Calculated properties

Task: estimate the r2SCAN-L result for Pt5Co3 (P4/mmm).
Answer: density of states within about 0.4 eV of the Fermi level 0.974 states/eV per atom, spin polarisation near the Fermi level -52.20 % and largest spin moment on one atom 2.045 μB

Task: estimate the optPBE-vdW result for the Sn(Al) defect in AlRh4 (I4/m) (Sn doping level: 25%).
Answer: density of states within about 0.4 eV of the Fermi level 1.010 states/eV per atom

Q: What does hybrid DFT (HSE06) give for the neutral V(Br) defect in InCsBr2 (C2/c) (simulation box of 32 atoms)?
A: The computed widest gap near the Fermi level is 1.694 eV, the computed gap between filled and empty levels is 1.111 eV, the net spin moment of the cell is 1 μB and the largest spin moment on one atom is 0.130 μB.

Task: estimate the OFR2 result for the I(S) defect (4-fold site) in V3S4 (P63/m) (sublattice concentration 1/16).
Answer: density of states within about 0.4 eV of the Fermi level 0.504 states/eV per atom

Task: estimate the EAM (force field) result for Mo4WTi5Ta2 (I4/mmm).
Answer: bulk modulus 188 GPa

Q: What does r2SCAN+rVV10 give for the (100) surface plane of Al4CuNiRu2 (I4mm) (film thickness 8.0 Å) (remark: doubtful: it includes the strain energy of another functional's geometry)?
A: The surface energy is 2.34 J/m2.

Q: What does r2SCAN+SOC give for Ag substituting for Cu (site 2 of 5) in SrZrCu10 (Pmmm) (1 in 20)?
A: The substitution energy is -0.04 eV.

Task: estimate the MACE-MPA-0 (machine-learned potential) result for InScSi2O7 (C2).
Answer: bulk modulus 150 GPa

Task: estimate the hybrid DFT (HSE06) result for the neutral Nb(Mg) defect in Pt2NbMg (P4/mmm) (32-site supercell, all Δμ = 0 relative to the elemental phases) (remark: doubtful: it includes the strain energy of another functional's geometry).
Answer: formation energy 1.71 eV

Task: estimate the r2SCAN-L result for AlInIr6 (P4/mmm).
Answer: density of states within about 0.4 eV of the Fermi level 0.943 states/eV per atom

Task: estimate the DFT (LDA) result for a (100) film of Na3H2I (about 9 Å thick (on the ordered crystal's own axes)).
Answer: electron affinity 1.81 eV

Task: estimate the DFT (PBEsol) result for Zn4MgO5 (I4/mmm) (remark: doubtful: it relaxed to a cell whose proportions differ from the given one's by over 8%).
Answer: hole mass (harmonic mean over directions) 1.034 m_e

Task: estimate the r2SCAN+D4 result for the neutral V(Al) defect in Al3Ga2BN6 (R3) (48-site supercell, all Δμ = 0 relative to the elemental phases).
Answer: formation energy 9.10 eV

Task: estimate the TM result for the Ir(Si) defect in orthorhombic MgSiN2 (sublattice concentration 1/8) (remark: doubtful).
Answer: computed widest gap near the Fermi level 0.829 eV
In experiments on undoped MgSiN2 (wurtzite-type superstructure, orthorhombic, Pna21), the band gap is 5.6 eV (powder, X-ray absorption and emission spectroscopy).

Q: What does hybrid DFT (HSE06) give for the (111) surface of CoPt3 (Pm-3m) (11.1 Å film)?
A: The work function is 5.25 eV.

Q: What does DFT (r2SCAN) give for the (110) surface plane of InCu2Mn (Fm-3m) (film thickness 8.6 Å)?
A: The density of states within about 0.2 eV of the Fermi level is 0.446 states/eV per atom and the largest spin moment on one atom is 4.351 μB.

Q: What does r2SCAN+SOC give for the Ga(Ge) defect (6-fold site) in Al6Ge5 (R-3c) (sublattice concentration 1/30) (remark: doubtful: it includes the strain energy of another functional's geometry)?
A: The substitution energy is 0.37 eV.

Task: estimate the DFT (PBEsol) result for the (10-10) surface plane of Ni3Pd3Ge2Si (P-62m) (film thickness 21.5 Å).
Answer: surface energy 1.71 J/m2

Task: estimate the r2SCAN+D3(BJ) result for a 2D sheet of P2S3 (Pmn21) (N = 4 layers).
Answer: electron effective mass 1.21 m_e

Q: What does MACE-MPA-0 (machine-learned potential) give for Pd4CeCa3 (P4/mmm)?
A: The volume is 22.4 Å³/atom.

Q: What does DFT (r2SCAN) give for the (110) surface plane of Hf3MgN (Cmcm) (film thickness 9.4 Å)?
A: The computed band gap is 0.00 eV.

Task: estimate the HSE12s result for the (001) surface of AuCu3Al2 (I41/amd) (17.2 Å film).
Answer: density of states within about 0.2 eV of the Fermi level 0.241 states/eV per atom

Task: estimate the TASK result for the Se(S) defect in TeS2 (C2) (sublattice concentration 1/16).
Answer: computed widest gap near the Fermi level 1.782 eV and computed gap between filled and empty levels 1.782 eV

Q: What does DFT (r2SCAN) give for the (010) surface plane of CsHO (Pnma) (film thickness 8.6 Å)?
A: The electron affinity is 0.45 eV.